With r2SCAN+rVV10, we obtain for Ta2WO8 (Cmcm) a volume of 13.8 Å³/atom. With GGA-PBEsol, we obtain for ordered Sr0.25Ca0.75 (Pm-3m, #221) a volume of 43.2 Å³/atom. Calculations on SrYSi2Te6 (R3, #146) with r2SCAN+rVV10 yield a volume of 33.9 Å³/atom. With DFT-LDA, we obtain for La2Pt5B2 (P4/mmm, #123) a volume of 16.8 Å³/atom. Calculations on RbNaNi2Rh2AlSi3 (P4mm, #99) with r2SCAN+rVV10 yield a volume of 18.2 Å³/atom. With r2SCAN meta-GGA, we obtain for Y2Zn2S5 (C2/c, #15) a volume of 23.2 Å³/atom. With r2SCAN meta-GGA, we obtain for Na2ThOs4Si2P2 (I4/mmm, #139) a volume of 17.8 Å³/atom. With r2SCAN+rVV10, we obtain for NaLiSnTe2 (Pnma, #62) a volume of 28.5 Å³/atom. With r2SCAN+rVV10, we obtain for NaBiTiO4 (P2/c) a volume of 13.1 Å³/atom. With r2SCAN meta-GGA, we obtain for MgAl2GeN4 (P21, #4) a volume of 11.0 Å³/atom. With HSE06 hybrid DFT, we obtain for CuGa7Ti8O28 (P1, #1) a volume of 12.6 Å³/atom. Calculations on indium(II) telluride (P63/mmc, #194) with r2SCAN meta-GGA yield a volume of 37.6 Å³/atom. Experiment gives InTe (Fm-3m) a volume of 29.22 Å³/atom (diffraction). With r2SCAN meta-GGA, we obtain for Sc6Zr14CdB38Bi (P3m1, #156) a volume of 10.9 Å³/atom. Calculations on Zn2SnGeN4 (Pna21) with r2SCAN+rVV10 yield a volume of 12.3 Å³/atom. Calculations on LiSrCaMg2ScN4 (P21/m, #11) with r2SCAN meta-GGA yield a volume of 13.8 Å³/atom. Calculations on Fr2Pd3Se4 (Fmmm, #69) with r2SCAN meta-GGA yield a volume of 30.6 Å³/atom.